Computed values

We ran DFT (r2SCAN) on a neutral Al-site vacancy in AlCo₃Si₅ (space group P1̄, No. 2) (36-atom simulation cell) and found that its displacement d_max of the most displaced host atom is 0.253 Å.
We ran v2-sregTM on CdZr (space group P4/nmm, No. 129) and found that its electronic density of states near the Fermi level (within about 0.2 eV) is 0.727 states/eV per atom and its average v_F is 3.856 10⁵ m/s.
When In₂SeS (space group Pmn2₁, No. 31) is calculated with HSE06+D3, the V/N is 29 Å3/atom.
We ran PET-OMat-S (machine-learned potential) on MgAg5Bi2Se8 (space group P-42m) (middle pair) and found that its defect pairing energy (negative when pairing is favourable) is -0.033 eV.
We ran hybrid DFT (HSE06) on AlV₄Se₈ (001) (space group F4̄3m, No. 216) (d_slab = 15.1 Å) (remark: doubtful: the cells may be in different spin or electronic states, so their differences needn't come from the stated change) and found that its maximum local spin moment is 2.042 μ_B.
When a slab cut parallel to the (110) plane of ZnRhRuTi (film thickness ~8 Å) is calculated with vdW-DF-cx, the electronic density of states near the Fermi level (within about 0.2 eV) is 0.620 states/eV per atom.
When a Pb substitutional on Pt (next to 4 Co, 4 Ni and 4 Pt) in Ni₂Pt₂Co (space group I4mm, No. 107) (1 of 10 replaced) is calculated with DFT-PBEsol, the substitutional energy is 1.1 eV.
We ran DFT (r2SCAN) on iron monoboride (space group Cmcm, No. 63) (remark: doubtful) and found that its V/N is 8 Å3/atom. When FeB (Pnma) is measured, the volume is 8.23 Å³/atom (300 K, diffraction).
We ran MACE-MPA-0 (machine-learned potential) on WCo2Al (space group P4/mmm) and found that its compression modulus is 260 GPa.
We ran DFT-PBEsol on CuYCaTe₃ (010) (space group P2₁/m, No. 11) (d_slab = 8.4 Å) and found that its ionisation energy is 4.8 eV.
When the (11-20) surface of VTi3C3N (space group R3m) (6.0 Å film) is calculated with DFT (LDA), the WF is 4.1 eV.
We ran PET-OMat-S (machine-learned potential) on V₅Sb₄ (110) (space group I4/m, No. 87) (d_slab = 6.9 Å) and found that its surface energy σ is 0.5 J/m^2.
We ran MS1 on a P substitutional on B in AlB2-type zirconium diboride (1 of 16 replaced) (remark: doubtful: it includes the strain energy of another functional's geometry) and found that its substitutional energy is 2.2 eV.
We ran MACE-MPA-0 (machine-learned potential) on Pd₃PtNi₄Ge₂Ti₂ (space group I4mm, No. 107) and found that its formation energy from the elements is -0.4 eV per atom.
We ran vdW-DF on a Bi substitutional on Sn in SnGaIr₂Sr (space group Cmme, No. 67) (1 of 6 replaced) and found that its electronic density of states near the Fermi level (within about 0.4 eV) is 0.450 states/eV per atom.
We ran hybrid DFT (HSE06) on RuWNb₂O₈ (010) (space group Cmmm, No. 65) (d_slab = 3.4 Å) (remark: doubtful: it includes the strain energy of another functional's geometry) and found that its surface energy σ is 1.0 J/m^2.